Simulation summary

Calculations on Sc<sub>3</sub>LaN<sub>4</sub> (space group #65) (Imma ordering, 42% unlike pairs) with PET-OMAD-S (machine-learned potential) yield a heat of formation of -1.66 eV atom⁻¹.
Calculations on In2AlP3 (space group P3m1) (+0.8% uniaxial strain along [0001]) with GFN1-xTB (tight binding) yield a mean atomic volume of 24.7 Å³/atom.
With PET-OMAD-S (machine-learned potential), we obtain for GaInAsSb (space group #25) (+1.5% (001) biaxial strain, out-of-plane dimension fixed) a lowest optical phonon frequency at Γ (imaginary shown as negative) of 51.90 1/cm.
With LDA, we obtain for InSc<sub>3</sub>N<sub>4</sub> (space group #15) (remark: doubtful: it includes the strain energy of another functional's geometry) an E − E(Fmmm ordering) of -9.676 meV/atom.
With GGA-PBE, we obtain for Zn<sub>2</sub>CdMg<sub>3</sub>O<sub>6</sub> (space group #156) a heat of formation of -1.96 eV atom⁻¹.
With TASK, we obtain for AlSb a theoretical energy gap of 2.15 eV. Measurements on it find a band gap of 1.6 eV.
Calculations on AlInN<sub>2</sub> (space group #187) (under an applied pressure of 16 GPa) with SCAN yield a harmonic average of the effective mass of holes over crystal directions of 0.587 m_0.
Calculations on Zr<sub>3</sub>HfO<sub>8</sub> (space group #25) (uniaxial [010] strain of -2.4%, laterally clamped) with HSE06@PBE yield a theoretical minimum direct energy gap of 6.309 eV.
Calculations on 1T-NbTe<sub>2</sub> (space group #164) (+1.12% shear, axes [1-100] and [0001]) with PBE+D3(BJ) yield a lowest optical phonon frequency at Γ (imaginary shown as negative) of 111.5 1/cm.
With GGA-PBEsol, we obtain for TaWMo2As4 (space group P-6m2) a mean atomic volume of 20.2 Å³/atom.
Calculations on Pd2AuBi (space group Fm-3m) with r²SCAN yield a mean atomic volume of 18.2 Å³/atom.
With GGA-PBE, we obtain for Zn<sub>3</sub>Cs<sub>2</sub>N<sub>2</sub>O (space group #191) a heat of formation of 0.01 eV atom⁻¹.
With SevenNet-0 (machine-learned potential), we obtain for CuCo<sub>7</sub>Nb<sub>4</sub> (space group #10) (+1% uniaxial strain parallel to [001]) an energy difference ΔE with respect to the unstrained lattice of 0.477 meV/atom and a uniaxial stress (tension positive) of 1.179 GPa.
Calculations on Al<sub>2</sub>Ga<sub>3</sub>As<sub>2</sub>Sb<sub>3</sub> (space group #44) with HSE06@PBE yield a theoretical energy gap of 0.97 eV.
With r²SCAN, we obtain for hexagonal AlGaIn2S6 (space group P-6m2) a harmonic average of the effective mass of holes over crystal directions of 0.989 m_0, a G<sub>Hill</sub> of 34.00 GPa, a VRH-averaged elastic modulus E of 90.05 GPa, a second-order elastic constant C<sub>11</sub> of 124.9 GPa and a second-order elastic constant C<sub>12</sub> of 83.39 GPa.
With GFN1-xTB (tight binding), we obtain for Ga5As4Sb (space group I-4m2) a bulk elastic modulus of 56 GPa.
Calculations on Al<sub>3</sub>B<sub>2</sub>P<sub>2</sub>As<sub>3</sub> (space group #160) (under biaxial strain of -1% in the (11-20) plane) with MACE-MPA-0 (machine-learned potential) yield a mean atomic volume of 18.6 Å³/atom.
With PET-OMAD-S (machine-learned potential), we obtain for AlW (space group P3m1) a heat of formation of 0.13 eV atom⁻¹.
With GGA-PBE, we obtain for LuGa3 (space group Pm-3m) a length of lattice vector a of 4.219 Å, a density ρ of 8.492 g/cm³ and a mean NN distance of 2.983 Å. In experiments on it, a = 4.19 Å (Cu3Au type).
With GW (G0W0 from PBE), we obtain for HfZrTi2O8 (space group P-4m2) (-2.4% biaxial strain in the (110) plane) a theoretical minimum direct energy gap of 4.027 eV.
With HSE, we obtain for FeC2N2Te2 (space group C2/m) a theoretical energy gap of 2.13 eV.
Calculations on CaK<sub>2</sub>C<sub>2</sub>O<sub>6</sub> (space group #166) with r²SCAN yield a theoretical energy gap of 5.09 eV.
With GGA-PBE, we obtain for NbPb<sub>2</sub>ScO<sub>6</sub> (space group #25) (under biaxial strain of -3% in the (010) plane) a theoretical energy gap of 2.29 eV. Measurements on unstrained NbPb2ScO6 (alloy, Pm-3m) find a band gap of 3.2 eV (optical absorption edge).
With GGA-PBEsol, we obtain for VSiC<sub>2</sub> (space group #6) (constrained to the HfSiC<sub>2</sub> lattice) an average DOS within approximately ±0.4 eV of the Fermi level of 0.332 states/eV per atom.